Calculated properties

Compound & Symmetry & Case & Functional & Remark & Result & experimental value \\
\hline
alpha-aluminum oxide & - & - & r2SCAN & - & calculated band gap E$_{g}$ 6.73 eV & band gap 8.7 eV (α, single crystal) \\
Hf$_{2}$LaNaO$_{6}$ & I$\bar{4}$2m & - & LDA & doubtful: it includes the strain energy of another functional's geometry & ΔE$_{f}$ -3.64 eV per atom & - \\
InSc2N3 & P-3m1 & - & HSEsol & - & calculated smallest direct gap 3.313 eV & - \\
B1 cesium iodide & - & - & MACE-MPA-0+D3(BJ) (machine-learned potential) & - & volume per atom 55.4 Å^3/atom & CsI (Pm-3m): volume 47.62 Å³/atom (diffraction) \\
Fe$_{2}$CsSiAs & I4mm & AFM, alternating (100) planes & SCAN & - & density of electronic states g(E) within roughly 0.4 eV on either side of the Fermi level 0.446 states/eV per atom; maximum spin magnetic moment on a single atom 2.298 μ_B & - \\
TiSi & Cmmm & at 2.5 GPa & PET-OMat-S (machine-learned potential) & without LO-TO splitting & highest Γ-point phonon frequency 377 cm-1 & - \\
GeHfCSn & R3m & at 1 GPa & PBEsol & - & relative volume variation -1.066 % & - \\
double perovskite AlSr$_{2}$SbO$_{6}$ & - & +0.75% [110] uniaxial strain & PBE & - & volume per atom 12.2 Å^3/atom & - \\